Computed values

Task: estimate the SevenNet-l3i5+D3(BJ) (machine-learned potential) result for Ca5B3O9F [Cm].
Answer: cell volume per atom 12.6 Å3/atom
As measured, it has a volume of 12.59 Å³/atom (diffraction).

Q: What does DFT (PBEsol) give for strontium molybdate [I4/mcm]?
A: The cell volume per atom is 14.3 Å3/atom.
Experiment gives SrMoO4 (I41/a) a volume of 14.55 Å³/atom (diffraction).